First-principles data

Task: estimate the DFT (PBEsol) result for Y6NiI10 in P-1 (-0.75% uniaxial strain parallel to [001]).
Answer: volume 35.2 Å³/atom
Experiment gives unstrained Y6NiI10 (P-1) a volume of 36.06 Å³/atom (293 K, diffraction).

Task: estimate the CHGNet 0.3.0 (machine-learned potential) result for MgCu3O4 in P-43m (P = 4 GPa).
Answer: volume 11.4 Å³/atom